{"compound": "NaLaTi2O6", "space_group": "Fm-3m", "method": "SevenNet-0 (machine-learned potential)", "frequency of the lowest Γ-point optical mode (negative values denote imaginary frequencies) [1/cm]": -170.9}
{"compound": "WReO₆", "space_group": "Pmma", "system": "+1% [100] uniaxial strain", "method": "DFT (PBEsol)", "density of states within about 0.4 eV of the Fermi energy [states/eV per atom]": 0.134, "E_strain [meV atom⁻¹]": 0.998, "longitudinal stress in uniaxial tension (+) or compression (−) [GPa]": 2.333}
{"compound": "MoSiC₂", "space_group": "P4̄m2", "system": "under biaxial strain of +2% in the (001) plane", "method": "DFT (PBE)", "cell parameter a [Å]": 3.203, "unit-cell edge length c [Å]": 4.721, "ρ [g/cm³]": 5.075, "mean NN distance [Å]": 1.963, "shortest Mo–neighbor distance in the first coordination shell [Å]": 2.048, "longest Mo–neighbour distance in the first coordination sphere [Å]": 2.048}
{"compound": "cesium peroxide", "space_group": "Immm", "system": "under biaxial strain of -1% in the (100) plane", "experimental value": "unstrained CsO (Immm): volume = 26.11 Å³/atom (diffraction)", "method": "PET-MAD-S 1.6 (machine-learned potential)", "atomic volume [Å³ per atom]": 25.9}
{"compound": "Ru₄PtNi₃", "space_group": "P4/mmm", "method": "DFT (PBE)", "remark": "doubtful: it includes the strain energy of another functional's geometry", "formation energy [eV atom⁻¹]": 0.15}
{"compound": "lanthanum tantalate", "space_group": "P4̄m2", "method": "DFT (PBE)", "remark": "doubtful", "me* [mₑ]": 0.84}
{"compound": "Pb₃SeTe₂", "space_group": "P3̄m1", "method": "DFT (PBE)", "atomic volume [Å³ per atom]": 33.4}
{"compound": "Li₂Sr", "space_group": "Fd3̄m", "method": "vdW-DF-cx", "formation energy [eV atom⁻¹]": -0.05}
{"compound": "elpasolite CLYC", "system": "-1% [110] uniaxial strain", "method": "GLLB-SC", "me* [mₑ]": 1.28}
{"compound": "BaPbO2", "space_group": "P4/mmm", "method": "r2SCAN meta-GGA", "atomic volume [Å³ per atom]": 19.6}
{"compound": "TiZr₂N₃", "space_group": "P3̄m1", "method": "DFT (PBE)", "ρ [g/cm³]": 6.674, "mean NN distance [Å]": 2.228, "cell parameter a [Å]": 3.178, "unit-cell edge length c [Å]": 7.745, "mean distance between the titanium site and the 6 closest atoms [Å]": 2.183}
{"compound": "rocksalt zirconium nitride", "experimental value": "shear modulus = 159 GPa (NaCl type), Young's modulus = 510 GPa (fcc), C11 = 471 GPa (rock salt), C12 = 88 GPa (rock salt)", "method": "r2SCAN meta-GGA", "density of states at the Fermi level [states/eV per atom]": 0.333, "⟨vF⟩ [10⁵ m/s]": 10.31, "shear modulus (VRH average) [GPa]": 161.5, "Young's modulus E in the Hill approximation [GPa]": 402.4, "C11 [GPa]": 559.8, "C12 [GPa]": 116.2}
{"compound": "YSc₃In₃N₇", "space_group": "I4mm", "method": "r2SCAN+rVV10", "remark": "doubtful: it includes the strain energy of another functional's geometry", "formation energy [eV atom⁻¹]": -1.25}
{"compound": "Li₂TaNbSe₆", "space_group": "R3", "method": "MACE-MPA-0 (machine-learned potential)", "remark": "without LO-TO splitting", "highest-frequency Γ mode without LO–TO splitting [1/cm]": 277}
{"compound": "α-quartz SiO2", "space_group": "P3121", "system": "+2.4% biaxial strain in the (0001) plane", "experimental value": "unstrained SiO2 (P42/mnm): optical gap = 8.75 eV (single crystal, 290 K, optical absorption threshold)", "method": "GW (G0W0@PBEsol)", "calculated smallest valence-to-conduction band gap at the same k-point [eV]": 9.121}
{"compound": "MgLaScO₄", "space_group": "I4mm", "method": "DFT-LDA", "calculated smallest valence-to-conduction band gap at the same k-point [eV]": 2.810}
{"compound": "MnFeCo₆", "space_group": "P4/mmm", "system": "under biaxial strain of +1.6% in the (110) plane", "method": "DFT (PBEsol)", "remark": "doubtful", "cell parameter a [Å]": 3.475, "unit-cell edge length c [Å]": 7.059, "ρ [g/cm³]": 9.049, "mean NN distance [Å]": 2.428, "shortest Co–neighbor distance in the first coordination shell [Å]": 2.428, "longest Co–neighbour distance in the first coordination sphere [Å]": 2.496}
{"compound": "Hf₂CoNiSi₂", "space_group": "R3m", "system": "-0.5% [0001] uniaxial strain", "method": "revTPSS", "net magnetic moment μ [μB per atom]": 0.14}
{"compound": "face-centered cubic gold", "experimental value": "bulk modulus = 173.2 GPa (300 K)", "method": "SevenNet-0 (machine-learned potential)", "compression modulus [GPa]": 135}
{"compound": "PbLa₂SnO₆", "space_group": "R3", "method": "DFT (PBE)", "calculated smallest valence-to-conduction band gap at the same k-point [eV]": 2.563}
{"compound": "YScN2", "space_group": "R-3m", "method": "DFT (PBE)", "atomic volume [Å³ per atom]": 13.1}
{"compound": "15R-zinc sulfide", "space_group": "R3m", "system": "under biaxial strain of -1% in the (0001) plane", "experimental value": "unstrained ZnS (phase not stated): electron mass = 0.28 m_e (at Γ)", "method": "DFT-LDA", "me* [mₑ]": 0.15}
{"compound": "CdHgBe₂S₄", "space_group": "P3m1", "system": "-1.5% [0001] uniaxial strain", "method": "DFT (PBEsol)", "remark": "doubtful", "mean electronic dielectric constant ε∞": 6.731}
{"compound": "V2Zr2C3N", "space_group": "R-3m", "method": "PET-MAD-S 1.6 (machine-learned potential)", "C11 [GPa]": 264.6, "C12 [GPa]": 320.3, "C13 [GPa]": 138.5, "C33 [GPa]": 434.3, "C44 [GPa]": -565.2}